First-principles data

tetragonal HfMnPt2 [P4/mmm, #123] / r²SCAN / reflectance (450 nm): 40 % / reflectance (550 nm): 51 % / reflectance (633 nm): 47 % / reflectance (650 nm): 47 %
monoclinic Ge2V2O7 [C2/c, #15] / HSE / computed band gap: 3.47 eV
monoclinic Sc4N2Se3 [C2/m, #12] / HSE / computed least direct gap: 2.37 eV / computed band gap with spin-orbit coupling: 2.22 eV
orthorhombic Ti [Fmmm, #69] / r²SCAN / plasma frequency: 4.75 eV / rms Fermi velocity: 3.69 ×10⁵ m/s / resistivity times mean free path: 8.39 ×10⁻¹⁶ Ω m² / lowest plasma frequency: 4.36 eV / highest plasma frequency: 5.25 eV / resistivity times mean free path along best axis: 6.76 ×10⁻¹⁶ Ω m²; vs experimental value: Ti (P63/mmc): plasma energy = 2.52 eV (Drude fit by eye to infrared optical constants)